First-principles data

[DFT (PBEsol)] In2Ga2P2AsSb in P-4, tetragonal, 2 + 2 superlattice: mean atomic volume = 25.3 Å^3/atom
[PBEsol+D3(BJ)-ATM] TiNbC in P-3m1, trigonal, 4 + 4 superlattice: mean atomic volume = 13.0 Å^3/atom
[HSE06+D3] Mo3WTe2S2Se4 in Pm, monoclinic, 2 + 2 superlattice: mean atomic volume = 20.8 Å^3/atom
[HSE06 hybrid DFT] Ca6SiGeO2 in P4/mmm, tetragonal, 1 + 1 superlattice: mean atomic volume = 20.9 Å^3/atom
[PET-OMat-S (machine-learned potential)] TaOF2 in P4/mmm, tetragonal: mean atomic volume = 16.6 Å^3/atom
[DFT (PBEsol)] LuVCo4 in F-43m (remark: doubtful): mean atomic volume = 12.5 Å^3/atom
[r2SCAN meta-GGA] RbAuC2 in P4/mmm, tetragonal: mean atomic volume = 26.2 Å^3/atom
[r2SCAN meta-GGA] SrAuSn2 in Cmcm, orthorhombic: mean atomic volume = 27.7 Å^3/atom
[DFT (PBEsol)] BaAg2ZnSi in Imm2, orthorhombic: mean atomic volume = 21.8 Å^3/atom
[DFT (PBEsol)] Hf2CTe in R3m, rhombohedral: mean atomic volume = 17.0 Å^3/atom
[r2SCAN meta-GGA] MgCdTe2 in P4/mmm, 1 + 1 superlattice: mean atomic volume = 27.4 Å^3/atom
[r2SCAN meta-GGA] SrLiBiTe3 in P21/m, monoclinic: mean atomic volume = 33.3 Å^3/atom
[HSE06 hybrid DFT] Hf4Fe3Ir in P4/mmm, tetragonal (remark: doubtful): mean atomic volume = 17.3 Å^3/atom
[PBEsol+D3] 4H-tin disulfide (remark: doubtful: it relaxed to a cell whose proportions differ from the given one's by over 8%): mean atomic volume = 21.8 Å^3/atom
[HSE06 hybrid DFT] Ti2GaO in P63/mmc, hexagonal: mean atomic volume = 12.6 Å^3/atom
[SCAN] Mg2SnSiN4 in Cm, monoclinic, 1 + 1 superlattice: mean atomic volume = 12.3 Å^3/atom
[r2SCAN meta-GGA] Sc2AsSb in R-3m: mean atomic volume = 22.9 Å^3/atom
[PET-OMat-S (machine-learned potential)] Zn2CrWN4 in P3m1, 1 + 1 superlattice: mean atomic volume = 10.1 Å^3/atom
[r2SCAN meta-GGA] Ni4BC in P-6m2, hexagonal, 1 + 1 superlattice: mean atomic volume = 9.1 Å^3/atom
[PET-OMat-S (machine-learned potential)] LaCoGa2Bi in P4/mmm, tetragonal: mean atomic volume = 23.2 Å^3/atom
[PET-OMat-S (machine-learned potential)] Co2AlGaGe2 in Pmc21, 1 + 1 superlattice: mean atomic volume = 14.8 Å^3/atom
[r2SCAN meta-GGA] Zr6CN in P312, trigonal: mean atomic volume = 18.7 Å^3/atom
[MACE-MPA-0 (machine-learned potential)] Ga4PN2Sb in I-4, tetragonal: mean atomic volume = 17.6 Å^3/atom
[DFT (PBEsol)] Zr2Ta2Pt4SiGe3 in Pm, 1 + 1 superlattice: mean atomic volume = 16.0 Å^3/atom
[r2SCAN meta-GGA] TiCo2AsP in P3m1, trigonal, 3 + 3 superlattice: mean atomic volume = 13.7 Å^3/atom
[DFT (PBEsol)] chromium nitride (CrN) in Pnma, orthorhombic: mean atomic volume = 7.9 Å^3/atom; vs lab value: CrN (Fm-3m): volume 8.92 Å³/atom (diffraction)
[r2SCAN meta-GGA] MoRuSi in Pnma: mean atomic volume = 13.9 Å^3/atom
[r²SCAN+D3(BJ)] InBiTe2 in R-3m, rhombohedral: mean atomic volume = 32.7 Å^3/atom
[PET-MAD-S 1.6 (machine-learned potential)] CdPbAsP in P-4, tetragonal, 2 + 2 superlattice: mean atomic volume = 28.4 Å^3/atom
[HSE06 hybrid DFT] Ca2Pb2AsP in P4mm, tetragonal: mean atomic volume = 28.2 Å^3/atom
[MACE-MPA-0 (machine-learned potential)] SrEuCa2Mg2P2As2 in Cm, monoclinic, 1 + 1 superlattice: mean atomic volume = 25.6 Å^3/atom
[r²SCAN+D3(BJ)] silver(II) fluoride (AgF2) in Immm, orthorhombic: mean atomic volume = 13.7 Å^3/atom; vs lab value: AgF2 (Pbca): volume 13.80 Å³/atom (diffraction)